Computed values

[r2SCAN+U] gadolinium copper oxide (GdCuO2) (R-3m, no. 166): shear modulus = 32 GPa, elastic modulus = 89 GPa
[r²SCAN] Y3NiRh2 (P-3m1): density ρ = 7.44 g/cm³, energy relative to competing phases = 25 meV/atom, cohesive energy per atom = 5.33 eV/atom, electronic density of states at the Fermi level N(EF) = 0.59 per eV per atom
[r²SCAN] TiNb2Al (Ama2): density ρ = 6.30 g/cm³, cohesive energy per atom = 5.52 eV/atom, electronic density of states at the Fermi level N(EF) = 1.20 per eV per atom
[HSE] lead scandium niobium oxide (Pb2ScNbO6) (R3, no. 146): enthalpy of formation = -2.34 eV/atom
[r2SCAN+rVV10] Cs4Te2Se3S (Pm, no. 6): bulk modulus = 17 GPa
[r2SCAN+rVV10] ordered K0.5Na0.5Cl (R-3m, no. 166): shear modulus = 13 GPa, elastic modulus = 34 GPa
[r²SCAN] barium ruthenium oxide (BaRu2O6) (P-31m, no. 162), (10-11) facet: specific surface energy = 0.75 J m-2
[r²SCAN] Tb4Ga2O9 (P21/c): aa component of the lattice thermal conductivity tensor at 300 K (BTE with r2SCAN force constants) = 2.67 W/mK, BTE-calculated b-direction phonon thermal conductivity κph at 300 K in r2SCAN = 2.41 W/mK, c-axis κ_lat at 300 K from first-principles Boltzmann transport (r²SCAN) = 2.08 W/mK, phonon mean free path at 50% cumulative lattice thermal conductivity at 300 K (BTE, r2SCAN) = 52.2 nm, r2SCAN-BTE orientationally averaged lattice thermal conductivity at 300 K in the isotopically pure limit = 2.39 W/mK, 4ph scattering rate Γ_4ph normalised by the total rate for heat-carrying modes at 300 K (BTE with r2SCAN force constants) = 10.0 %
[r2SCAN+rVV10] BaPtH3 (C2/c): average volume per atom = 14.7 Å3/atom
[r²SCAN] LiAsSeS (Cc, no. 9): ε_elec from r2SCAN = 7.73
[AMSET without the carriers' screening of phonons (r2SCAN's bands fitted to HSE06's, with spin-orbit coupling)] ordered Cd0.5Zn0.5Sb (P21/c, no. 14): ratio of POP to total scattering rate for holes in the pristine crystal at T = 600 K = 96 %, p-type power factor anisotropy at 600 K (AMSET, best-axis peak over worst-axis value at the same doping) = 2.3, p-type PF_max (AMSET, best axis, 600 K) = 48.3 μW/(cm K²), hole conductivity σp from AMSET (10¹⁹ holes/cm³, 600 K) = 263 S/cm, hole drift mobility μ computed using AMSET at a carrier density of 10¹⁹ cm⁻³ and 600 K = 163 cm²/(V s)
[a learned potential, harmonic, on a structure that the potential relaxed and DFT didn't] Y-Au-Zn-Ga compound YAuZnGa5 (P4mm, no. 99), element: Y: frequency of the softest zone-centre optic mode with a machine-learning interatomic potential (negative when imaginary) = 38 cm^-1, maximum phonon frequency at Γ from a machine-learned interatomic potential (no NAC) = 269 cm^-1, lowest vibrational wavenumber among modes that double the unit cell (machine-learned force field, negative when imaginary) = -16 cm^-1, MLIP minimum phonon frequency ω_min (negative if imaginary, otherwise 0) = -16 cm^-1, highest phonon wavenumber calculated with a machine-learning force field = 276 cm^-1
[r²SCAN] LiSiBO4 (I-4, no. 82): average volume per atom = 9.4 Å3/atom [measured: volume 9.29 Å³/atom (diffraction)]
[strained cells' levels (r2SCAN, without spin-orbit coupling)] NaSrHgBi (F-43m), temperature: 300, bands: hse06, carriers: holes, doping: 19: hole deformation potential Ξh = 1.1 eV
[rev-vdW-DF2] Ba8Bi3C6H6Te3I4F15 (P3, no. 143): computed energy band gap = 0.00 eV
[r²SCAN] TeO2 (P-421m): shear modulus = 23 GPa, elastic modulus = 57 GPa [measured: TeO2 (P41212): Young's modulus 45 GPa; TeO2 (paratellurite, P41212): shear modulus 20.4 GPa (298 K, isotropic average)]